[HSE06 hybrid DFT] orthorhombic SnSeS in #24: calculated Eg = 2.55 eV [measured: SnSeS (alloy, P-3m1): band gap 1.59 eV (nanostructure, diffuse reflectance)]
[DFT (PBEsol)] monoclinic MgAg2GeSSe3 in #8 (remark: doubtful: the gap is so narrow that the bands may be inverted): me* = 0.06 m0
[r2SCAN+D3(BJ)-ATM] monoclinic Cu2CdSiS2Te2 in #5, -1% uniaxial strain along [001]: mean atomic volume = 22.9 Å^3/atom
[r2SCAN meta-GGA] orthorhombic B4PAs2Sb in #25, +1% biaxial strain in the (100) plane (remark: without LO-TO splitting): maximum zone-center phonon frequency (no LO-TO splitting) = 719 1/cm